hexagonal NbVP (P6̄2m); PBEsol+DMFT; theoretical E_gap: 0.0 eV
CdZnGeSe4 (I-4); PET-MAD-S 1.6+D3(BJ) (machine-learned potential); compression modulus: 41 GPa
trigonal silver thioaluminate (P3m1), biaxial ε∥ = -0.5%, (101̄0) plane; r2SCAN+D3(BJ); theoretical lowest direct bandgap: 2.510 eV [experiment: unstrained AgAlS2 (I-42d): band gap 3.13 eV (single crystal, room-temperature gap)]
TiIrCu (Cmcm), on the lattice of ZrIrCu; r2SCAN (remark: without LO-TO splitting); maximum zone-center phonon frequency (no LO-TO splitting): 223 1/cm
trigonal Rb₂NaRhH₆ (P3̄m1); HSE06; formation energy: -0.4 eV/atom
cubic Nb₄Rh₄Bi₃Sb (P4̄3m); PBEsol; average DOS within approximately ±0.4 eV of the Fermi level: 1.059 states/eV per atom; electron spin polarization in an energy window around EF: 29.16 %; modulus of rigidity (Hill average): 36.17 GPa; Young's modulus (Voigt–Reuss–Hill average): 100.5 GPa; max. Γ phonon freq. (computed cell): 217.2 1/cm; highest spin moment of any atom: 1.039 Bohr magnetons
rhombohedral K₃ScCl₆ (R3̄), +1.6% [0001] uniaxial strain; HSE06; cell volume per atom: 31 Å³ per atom
GeSi7C2 (R3m), -1% biaxial strain in the (0001) plane; r2SCAN; lowest zone-center optical phonon frequency (negative if imaginary): 85.15 1/cm